{"compound": "Ac4N2S3", "space_group": "C2/m", "method": "HSE06 hybrid DFT", "enthalpy of formation [eV per atom]": -1.98}
{"compound": "Sn2RuNiLa", "space_group": "I-4m2, No. 119", "method": "HSE06 hybrid DFT", "D(E) averaged from about 0.2 eV below to about 0.2 eV above EF [states/eV per atom]": 0.361, "modulus of rigidity (Hill average) [GPa]": 49.40, "polycrystalline Young's modulus (Hill) [GPa]": 128.0, "C11 [GPa]": 155.2, "C12 [GPa]": 80.25, "C13 [GPa]": 79.80}
{"compound": "Au2SbSn", "space_group": "Pm, No. 6", "method": "DFT (PBEsol)", "lowest ω_opt(Γ) (< 0 if imaginary) [cm⁻¹]": 40.75, "dimensionless electron–phonon coupling λel-ph": 0.706, "mean free path of electrons at 300 K [nm]": 7.080}
{"compound": "RhIrSrO6", "space_group": "P312, No. 149", "method": "r2SCAN meta-GGA", "C44 [GPa]": 38.07, "maximum site-projected spin moment [μ_B]": 0.843}
{"compound": "Al2W5TiC4", "space_group": "P3m1, No. 156", "method": "PET-OMAD-S (machine-learned potential)", "C44 [GPa]": 131.8, "νH": 0.301, "aggregate compressional wave velocity VP [km s⁻¹]": 5.397, "transverse elastic wave velocity in the polycrystal [km s⁻¹]": 2.881, "elastic Debye temperature θD [K]": 416.3}
{"compound": "BiCu2LiS4", "space_group": "I-42m, No. 121", "method": "HSE06 hybrid DFT", "remark": "doubtful", "computed band gap [eV]": 0.25}
{"compound": "RuNb2Ti2", "space_group": "R-3m, No. 166", "method": "DFT-LDA", "enthalpy of formation [eV per atom]": -0.21}
{"compound": "ZnCdBe2Te4", "space_group": "P3m1, No. 156", "method": "SevenNet-0 (machine-learned potential)", "lowest ω_opt(Γ) (< 0 if imaginary) [cm⁻¹]": 26.83}
{"compound": "AgTbTe2", "space_group": "P-421m, No. 113", "method": "r2SCAN meta-GGA", "remark": "doubtful: it includes the strain energy of another functional's geometry", "enthalpy of formation [eV per atom]": -1.06}
{"compound": "PdCs2F3Cl", "space_group": "Amm2, No. 38", "method": "PET-MAD-S 1.6 (machine-learned potential)", "lowest ω_opt(Γ) (< 0 if imaginary) [cm⁻¹]": 54.39}
{"compound": "CuAu3", "space_group": "Pm-3m, No. 221", "method": "HISS", "computed band gap [eV]": 0.00, "experiment": "band gap 0 eV (ordered L1_2, metallic, no gap)"}
{"compound": "InZn2PN4", "space_group": "I-4, No. 82", "method": "PET-OMAD-S (machine-learned potential)", "volume [Å3/atom]": 11.5}
{"compound": "B3P2Sb", "space_group": "P3m1, No. 156", "system": "-1% biaxial strain in the (0001) plane", "method": "DFT (PBEsol)", "lowest ω_opt(Γ) (< 0 if imaginary) [cm⁻¹]": 121.8, "average lattice thermal conductivity at 300 K [W/(m K)]": 161.5, "lattice thermal conductivity κ⊥ (normal to c) at 300 K [W/(m K)]": 200.2, "c-axis lattice thermal conductivity at 300 K [W/(m K)]": 83.95, "directionally averaged lattice thermal conductivity at 300 K without isotope scattering [W/(m K)]": 186.3}
{"compound": "Ge2STe", "space_group": "R-3m, No. 166", "method": "evGW@r²SCAN", "remark": "doubtful", "computed band gap [eV]": 0.20}
{"compound": "CsH2N", "space_group": "Cm, No. 8", "system": "-1% biaxial strain in the (100) plane", "method": "DFT (PBEsol)", "volume [Å3/atom]": 18.0}
{"compound": "1T-HfS2", "space_group": "P-3m1", "system": "at 4.5 GPa", "method": "r²SCAN+D3(BJ)", "computed smallest direct gap [eV]": 1.967}
{"compound": "AuCsC2", "space_group": "P4/mmm, No. 123", "method": "rev-vdW-DF2", "remark": "without LO-TO splitting", "highest Γ-point phonon frequency [cm⁻¹]": 1968, "experiment": "highest zone-centre phonon 1993 cm⁻¹ (powder, Raman)"}
{"compound": "Ti3Se5Te", "space_group": "P3m1, No. 156", "method": "BEEF-vdW", "D(E) averaged from about 0.2 eV below to about 0.2 eV above EF [states/eV per atom]": 0.371}
{"compound": "Al4C2SSe", "space_group": "I-4", "method": "DFT (PBEsol)", "static dielectric constant ε0": 11.3}
{"compound": "ZnBeS2", "space_group": "Pmn21, No. 31", "method": "PET-MAD-S 1.6 (machine-learned potential)", "B0 [GPa]": 82}
{"compound": "MgCaAsCl", "space_group": "R-3m, No. 166", "method": "HSE06+D3", "computed smallest direct gap [eV]": 3.359}
{"compound": "GaTa3B3", "space_group": "Imm2, No. 44", "method": "DFT (PBEsol)", "D(E) averaged from about 0.4 eV below to about 0.4 eV above EF [states/eV per atom]": 0.366, "modulus of rigidity (Hill average) [GPa]": 105.3, "polycrystalline Young's modulus (Hill) [GPa]": 266.9, "highest Γ-point phonon frequency of the simulation cell [cm⁻¹]": 703.0, "νH": 0.268, "aggregate compressional wave velocity VP [km s⁻¹]": 5.108}
{"compound": "Ca2CN2I2", "space_group": "C2/m, No. 12", "method": "PET-OMAD-S (machine-learned potential)", "lowest ω_opt(Γ) (< 0 if imaginary) [cm⁻¹]": 49.61, "average lattice thermal conductivity at 300 K [W/(m K)]": 2.277, "directionally averaged lattice thermal conductivity at 300 K without isotope scattering [W/(m K)]": 2.280}
{"compound": "AuAg2", "space_group": "I4/mmm, No. 139", "system": "on the lattice of Pd2Au", "method": "r2SCAN meta-GGA", "lowest ω_opt(Γ) (< 0 if imaginary) [cm⁻¹]": 99.23}
{"compound": "Sn2BeMgP2As2", "space_group": "P1, No. 1", "system": "+2% biaxial strain in the (001) plane", "method": "r2SCAN meta-GGA", "lowest ω_opt(Γ) (< 0 if imaginary) [cm⁻¹]": 84.53}
{"compound": "AlAg5", "space_group": "P4/mmm, No. 123", "system": "+1.5% uniaxial strain along [100], other dimensions held", "method": "EAM (force field)", "lowest ω_opt(Γ) (< 0 if imaginary) [cm⁻¹]": 47.72}
{"compound": "YRhPtPd", "space_group": "Pmmm", "method": "DFT (PBEsol)", "νH": 0.311, "aggregate compressional wave velocity VP [km s⁻¹]": 4.687, "transverse elastic wave velocity in the polycrystal [km s⁻¹]": 2.453, "elastic Debye temperature θD [K]": 321.5}
{"compound": "GaRhRuGe", "space_group": "F-43m, No. 216", "method": "MACE-MPA-0 (machine-learned potential)", "aggregate compressional wave velocity VP [km s⁻¹]": 5.370, "transverse elastic wave velocity in the polycrystal [km s⁻¹]": 2.457, "elastic Debye temperature θD [K]": 342.7}
{"compound": "ZnAsS3", "space_group": "C2/m", "method": "r²SCAN+D3(BJ)", "lowest ω_opt(Γ) (< 0 if imaginary) [cm⁻¹]": 52.65}
{"compound": "Al3Ag2La", "space_group": "P6/mmm, No. 191", "method": "HSE06 hybrid DFT", "remark": "doubtful: it includes the strain energy of another functional's geometry", "enthalpy of formation [eV per atom]": -0.44}
{"compound": "FeZr3O", "space_group": "Pm-3m, No. 221", "method": "BLYP", "remark": "not the ground state", "D(E) averaged from about 0.2 eV below to about 0.2 eV above EF [states/eV per atom]": 1.054, "spin polarization around the Fermi energy [%]": -25.51, "maximum site-projected spin moment [μ_B]": 2.704}
{"compound": "TiMoTe4", "space_group": "Pmmn", "method": "r²SCAN+rVV10", "D_calc [g/cc]": 6.854, "mean nearest-neighbour distance [angstrom]": 2.737, "lattice parameter a [angstrom]": 3.617, "lattice constant b [angstrom]": 13.75, "c [angstrom]": 6.373, "mean distance between the titanium site and the 6 closest atoms [angstrom]": 2.761}